First-principles data

compound	symmetry	method	remark	result	measured
orthorhombic La₂MnGe₆	Amm2	DFT (r2SCAN)	-	maximum local moment m_max 3.27 Bohr magnetons; magnetic polarization J 0.00 T; abs(P(E_F)) 0.0 %; energy gain of the FM state over the most stable alternative spin configuration -16 meV per magnetic atom	-
calciotantite (CaTa₄O₁₁)	-	hybrid DFT (HSE06)	-	average volume per atom 13 Å³/atom	volume = 12.84 Å³/atom (diffraction)
monoclinic V₅F₁₂	P2	r²SCAN+U	-	energy gain of the FM state over the most stable alternative spin configuration -25 meV per magnetic atom	-
CuF3	Fd-3m	a study of an altermagnet's splitting in HSE06 (with r²SCAN's k-mesh correction)	from a coarse k-mesh	average altermagnetic splitting ⟨ΔE⟩ from HSE06 0.037 eV	-
orthorhombic Nd₂GaGe₂	Cmcm	DFT (r2SCAN)	-	formation energy from the elements -0.9 eV per atom	-
A15 Ti₃Ir	-	DFT (PBE)	-	net magnetic moment μ 0.0 μ_B/atom	-
monoclinic Ac₂NiTcO₆	P2₁	r²SCAN+U	-	D_calc 8.99 g/cc; energy above the convex hull of competing phases 19 meV per atom	-
CsTaI6	R-3	rev-vdW-DF2	-	D_calc 5.50 g/cc; energy above the convex hull of competing phases 16 meV per atom	-